Computed values

Compound  Symmetry  System  Functional  Remark  Highest Γ-point phonon frequency [cm⁻¹]  measured
Ga3NAs2  P3m1  -  GGA-PBE  without LO-TO splitting  547  -
VRuO3  R3c  -  SevenNet-l3i5 (machine-learned potential)  doubtful: it relaxed to a cell whose proportions differ from the given one's by over 8%; without LO-TO splitting  561  -
Ru3Ge2  P-6m2  -  PET-OMat-S (machine-learned potential)  without LO-TO splitting  297  -
RuCo2Ni2Si10  R3m  -  PET-OMat-S (machine-learned potential)  without LO-TO splitting  386  -
Na2CoGaO4  C2/m  +2.4% uniaxial strain along [010], other dimensions held  GGA-PBEsol  without LO-TO splitting  552  -
CsO3Br  R3m  -  GGA-PBEsol  without LO-TO splitting  778  -
Ta3VO10  Amm2  -  PET-OMat-S (machine-learned potential)  without LO-TO splitting  1004  -
SrAuAs  P63/mmc  -  vdW-DF-C09  without LO-TO splitting  173  -
In4GaAlN6  Cm  -  PET-MAD-S 1.6 (machine-learned potential)  without LO-TO splitting  669  -
FeNbS4  P-6m2  -  rVV10  without LO-TO splitting  395  -
CrFeCo3Cu3  P-4m2  -  MACE-MPA-0 (machine-learned potential)  without LO-TO splitting  240  -
CdB2TiO6  R-3  -  MACE-MPA-0 (machine-learned potential)  without LO-TO splitting  1154  -
YLaAl2O6  P-3m1  -  GGA-PBEsol  without LO-TO splitting  874  -
Cu2InAlS4  P-3m1  -  SevenNet-l3i5 (machine-learned potential)  without LO-TO splitting  429  -
AlB2-type TaB2  P6/mmm  -  r²SCAN  without LO-TO splitting  817  -
PdFe  C2/m  -  EAM (force field)  without LO-TO splitting  251  -
ordered In0.5Al0.5As0.5Sb0.5  P3m1  +0.75% (10-10) biaxial strain  SevenNet-0 (machine-learned potential)  without LO-TO splitting  296  -
K4CuAs2  R-3m  -  PET-OMat-S (machine-learned potential)  without LO-TO splitting  308  -
CsCl-type MgPd  Pm-3m  -  PET-OMat-S (machine-learned potential)  without LO-TO splitting  234  -
Ag6BiSbO8  P2  -  MACE-MPA-0 (machine-learned potential)  without LO-TO splitting  546  -
CaMgAsBr  Pmm2  -  PET-OMat-S (machine-learned potential)  without LO-TO splitting  330  -
zinc-blende gallium monophosphide  F-43m  -  MACE-MPA-0+D3(BJ) (machine-learned potential)  without LO-TO splitting  342  highest zone-centre phonon = 367 cm⁻¹ (zinc blende, Raman spectroscopy)
AgMo3  P4/mmm  -  EAM (force field)  doubtful: it relaxed to a cell whose proportions differ from the given one's by over 8%; without LO-TO splitting  213  -
BaGeZr2O6  Pmm2  -  GGA-PBEsol  without LO-TO splitting  708  -
CdI2 (cadmium diiodide)  -  ultrathin sheet, biaxial strain ε_∥ = +1.5%  GGA-PBEsol  without LO-TO splitting  141  -
PbZnSeTe  R3m  in the CdZnSeTe lattice  GGA-PBE  without LO-TO splitting  233  -
TiTa  Cmmm  under uniaxial strain of -0.8% in the [100] direction  EAM (force field)  without LO-TO splitting  244  -
Y2ScGaN4  R-3m  -  PET-OMAD-S (machine-learned potential)  without LO-TO splitting  613  -
MgAg  Pm-3m  in the YAg lattice  LDA  without LO-TO splitting  105  -
CrTiC2  R-3m  -  SevenNet-0 (machine-learned potential)  without LO-TO splitting  771  -
Co2AgCu  P-6m2  -  SevenNet-0 (machine-learned potential)  without LO-TO splitting  249  -
Ruddlesden-Popper Sr2TiO4  I4/mmm  -  r²SCAN  without LO-TO splitting  563  highest zone-centre phonon = 578 cm⁻¹ (powder, Raman)